compound, symmetry, theory, result, observed
cristobalite-type BAsO4, -, "py-sc-fermi, on r2SCAN's energies with HSE06's band edges", "Fermi level at 700 K, above the valence-band top 2.46 eV; log10 of the free holes per cm³ at 700 K 3.7", -
(001)-oriented La3SbN2 surface, Pmmn, r2SCAN, surface energy 0.72 J/m2, -
RbLiZn2O3, P4_2/mnm, r2SCAN, volume 13.0 Å³/atom, volume 13.08 Å³/atom (diffraction)
SrCu4Ag, Cmmm, r2SCAN, volume 16.8 Å³/atom, -
Ag2InBSe4, I-4, HSE06, calculated least direct gap 1.64 eV, -
PbPtSe, P2_13, "HSE06 with spin-orbit coupling where it matters, at 300 K", density-of-states mass of the holes in HSE06 0.99 mₑ, -
ordered MgSn0.5Ge0.5Sb0.0625P1.9375, P1, r2SCANh, calculated band gap with spin-orbit coupling 2.21 eV; density 3.30 g/cm³; energy above competing phases 15 meV/atom, -
GdCuW2O8, P-1, r2SCAN+U, shear modulus 45 GPa; Young's modulus 120 GPa, -
Mg3CdTe4, P-4m2, r2SCAN+rVV10, bulk modulus 40 GPa, -
(01-11)-oriented Sr17CaCu18P18 surface, P-3m1, r2SCAN, surface energy 1.05 J/m2, -
Sb4S3, R-3m, rev-vdW-DF2, formation energy -0.18 eV/atom, -
YNiIn2, Cmcm, r2SCAN, net magnetic moment 0.00 μB/atom, -